DFT results

Q: What does DFT (r2SCAN) give for RbTe$_2$Se$_6$ in R$\bar{3}$m (under 2 GPa)?
A: The volume is 32.8 Å³/atom.

Task: estimate the MACE-MPA-0 (machine-learned potential) result for HfNb2O6 in P-3m1.
Answer: volume 10.8 Å³/atom

Task: estimate the GFN1-xTB (tight binding) result for CuBr2 in C2/m (+0.8% biaxial strain in the (001) plane) (remark: doubtful: it relaxed to a cell whose proportions differ from the given one's by over 8%).
Answer: volume 24.3 Å³/atom
When unstrained CuBr2 (C2/m) is measured, the volume is 25.58 Å³/atom (293 K, diffraction).

Q: What does DFT (LDA) give for Sc$_2$Ge$_2$O$_5$ in P$\bar{3}$m1?
A: The volume is 12.4 Å³/atom.

Task: estimate the PET-OMat-S (machine-learned potential) result for ordered Ga$_{0.5}$Al$_{0.5}$P$_{0.5}$As$_{0.5}$ in P3m1.
Answer: volume 22.2 Å³/atom

Q: What does rigid-ion Morse (force field) give for ordered Ba$_{0.5}$Sr$_{0.5}$ZrO$_3$ in Amm2 (-0.5% biaxial strain parallel to (001)) (remark: doubtful)?
A: The volume is 14.5 Å³/atom.

Q: What does DFT (PBE) give for LiLaAg$_2$ in P4/mmm (+1.6% [110] uniaxial strain)?
A: The volume is 23.9 Å³/atom.

Q: What does PET-OMAD-S (machine-learned potential) give for Y$_2$Sc$_3$N$_5$ in R$\bar{3}$m (-2% [0001] uniaxial strain)?
A: The volume is 12.2 Å³/atom.

Task: estimate the DFT (PBEsol) result for β-LaSc3B4O12 in R32 (-3% uniaxial strain along [1-100]).
Answer: volume 10.9 Å³/atom
When unstrained LaSc3B4O12 (Cc) is measured, the volume is 11.10 Å³/atom (diffraction).

Q: What does rev-vdW-DF2 give for cupric oxide (CuO) in P4/nmm?
A: The volume is 11.8 Å³/atom.
In experiments on CuO (C2/c), the volume is 10.13 Å³/atom (diffraction).

Q: What does SevenNet-0 (machine-learned potential) give for Mo4MnFeB4 in P4/m?
A: The volume is 10.5 Å³/atom.

Task: estimate the PET-MAD-S 1.6 (machine-learned potential) result for Ta$_2$NbC$_3$ in P$\bar{3}$m1 (under 3 GPa).
Answer: volume 11.0 Å³/atom